First-principles data

With PET-OMat-S (machine-learned potential), we obtain for Al7P3Sb4 (space group Imm2) (remark: without LO-TO splitting) a top zone-centre optical mode of 405 cm⁻¹. Calculations on PbCdSe2 (space group Cm) with PET-OMAD-S (machine-learned potential) (remark: without LO-TO splitting) yield a top zone-centre optical mode of 157 cm⁻¹. With PBE+D3(BJ), we obtain for HfZrSe4 (space group P-3m1) (+1% biaxial strain in the (0001) plane) (remark: without LO-TO splitting) a top zone-centre optical mode of 252 cm⁻¹. Calculations on NbPtSi (space group F-43m) with PBEsol (remark: without LO-TO splitting) yield a top zone-centre optical mode of 247 cm⁻¹. With EAM (force field), we obtain for MgAg2 (space group Cmcm) (at 8 GPa) (remark: without LO-TO splitting) a top zone-centre optical mode of 351 cm⁻¹. With SevenNet-0+D3(BJ) (machine-learned potential), we obtain for KNa4LiSb2 (space group R-3m) (remark: without LO-TO splitting) a top zone-centre optical mode of 387 cm⁻¹. With MACE-MPA-0 (machine-learned potential), we obtain for In3PAsSb (space group Cm) (remark: without LO-TO splitting) a top zone-centre optical mode of 299 cm⁻¹. Calculations on wurtzite ZnS (+2.4% uniaxial strain along [11-20]) with LDA (remark: without LO-TO splitting) yield a top zone-centre optical mode of 364 cm⁻¹. In the lab, unstrained ZnS (F-43m) shows a highest zone-centre phonon of 276.9 cm⁻¹ (inelastic neutron scattering at room temperature). With MACE-MPA-0 (machine-learned potential), we obtain for hcp Co (space group P63/mmc) (remark: without LO-TO splitting) a top zone-centre optical mode of 246 cm⁻¹. With r²SCAN, we obtain for Cd5S2SeTe2 (space group R3m) (-1.5% uniaxial strain along [0001]) (remark: without LO-TO splitting) a top zone-centre optical mode of 286 cm⁻¹. Calculations on Ga2S3 (space group R-3c) (+3.6% biaxial strain in the (0001) plane, other dimensions held) with CHGNet 0.3.0 (machine-learned potential) (remark: without LO-TO splitting) yield a top zone-centre optical mode of 328 cm⁻¹. Experiment gives unstrained Ga2S3 (Cc) a highest zone-centre phonon of 407 cm⁻¹ (powder, Raman scattering). Calculations on ZrVSi2 (space group Pmmm) with PBE (remark: without LO-TO splitting) yield a top zone-centre optical mode of 400 cm⁻¹. Calculations on hexagonal La2O3 (space group P-3m1) (+2% uniaxial strain along [0001], other dimensions held) with PBE (remark: without LO-TO splitting) yield a top zone-centre optical mode of 417 cm⁻¹. When unstrained La2O3 (P-3m1) is measured, the highest zone-centre phonon is 408 cm⁻¹ (single crystal, Raman spectroscopy). Calculations on RbH (space group P63/mmc) with PET-MAD-S 1.6 (machine-learned potential) (remark: without LO-TO splitting) yield a top zone-centre optical mode of 538 cm⁻¹. Calculations on NaAgNb2O6 (space group R3) with MACE-MPA-0 (machine-learned potential) (remark: without LO-TO splitting) yield a top zone-centre optical mode of 856 cm⁻¹. With PBEsol, we obtain for Ga2AlAs3 (space group P3m1) (remark: without LO-TO splitting) a top zone-centre optical mode of 363 cm⁻¹. With PBEsol, we obtain for MgSn2TeO6 (space group Fm-3m) (remark: without LO-TO splitting) a top zone-centre optical mode of 770 cm⁻¹. Calculations on BAl2Sb2As (space group P3m1) with SevenNet-l3i5 (machine-learned potential) (remark: without LO-TO splitting) yield a top zone-centre optical mode of 380 cm⁻¹. Calculations on rutile-type IrO2 (-2% uniaxial strain along [001]) with LDA (remark: without LO-TO splitting) yield a top zone-centre optical mode of 798 cm⁻¹. In the lab, unstrained IrO2 (rutile, P42/mnm) shows a highest zone-centre phonon of 752 cm⁻¹ (Raman scattering). With PET-MAD-S 1.6 (machine-learned potential), we obtain for α-Bi (+0.75% biaxial strain in the (0001) plane) (remark: without LO-TO splitting) a top zone-centre optical mode of 107 cm⁻¹. Measurements on unstrained Bi (rhombohedral (A7), R-3m) find a highest zone-centre phonon of 98 cm⁻¹ (Raman). With PBEsol, we obtain for ScInN2 (space group R-3m) (-1.5% uniaxial strain along [0001]) (remark: without LO-TO splitting) a top zone-centre optical mode of 586 cm⁻¹. Calculations on Sr2AsF (space group P4/mmm) (-3% biaxial strain in the (001) plane, other dimensions held) with PBEsol (remark: without LO-TO splitting) yield a top zone-centre optical mode of 303 cm⁻¹. With PBE+D3(BJ), we obtain for AlBNP (space group R3m) (remark: without LO-TO splitting) a top zone-centre optical mode of 853 cm⁻¹. With PBE+D3(BJ), we obtain for PF5 (space group I4/m) (remark: without LO-TO splitting) a top zone-centre optical mode of 924 cm⁻¹. With PBE, we obtain for β-Y2Si2O7 (space group C2/m) (+0.5% uniaxial strain along [010]) (remark: without LO-TO splitting) a top zone-centre optical mode of 1042 cm⁻¹. With PBEsol, we obtain for TiN (on the lattice of ZrN) (remark: without LO-TO splitting) a top zone-centre optical mode of 257 cm⁻¹. With optB88-vdW, we obtain for TiSe2 (space group P-3m1) (on the lattice of SnSe2) (remark: without LO-TO splitting) a top zone-centre optical mode of 201 cm⁻¹. With rev-vdW-DF2, we obtain for In2AlAs3 (space group I-4m2) (-3% uniaxial strain along [110]) (remark: without LO-TO splitting) a top zone-centre optical mode of 341 cm⁻¹. Calculations on YAlInN3 (space group P3m1) with PET-MAD-S 1.6 (machine-learned potential) (remark: without LO-TO splitting) yield a top zone-centre optical mode of 664 cm⁻¹. Calculations on tetragonal CsO2 (-2% biaxial strain in the (001) plane) with SevenNet-l3i5 (machine-learned potential) (remark: without LO-TO splitting) yield a top zone-centre optical mode of 1113 cm⁻¹. When unstrained CsO2 (I4/mmm) is measured, the highest zone-centre phonon is 1137 cm⁻¹ (300 K, Raman). Calculations on berndtite (SnS2) (space group P-3m1) (+3.6% shear strain between [1-100] and [0001]) with PBE+D3(BJ) (remark: without LO-TO splitting) yield a top zone-centre optical mode of 335 cm⁻¹. Measurements on unstrained SnS2 (P-3m1) find a highest zone-centre phonon of 339 cm⁻¹ (single crystal, room-temperature far-infrared reflectivity). Calculations on CaHBr (space group P4/nmm) (+1% biaxial strain in the (001) plane) with PBE+D3(BJ) (remark: without LO-TO splitting) yield a top zone-centre optical mode of 1009 cm⁻¹.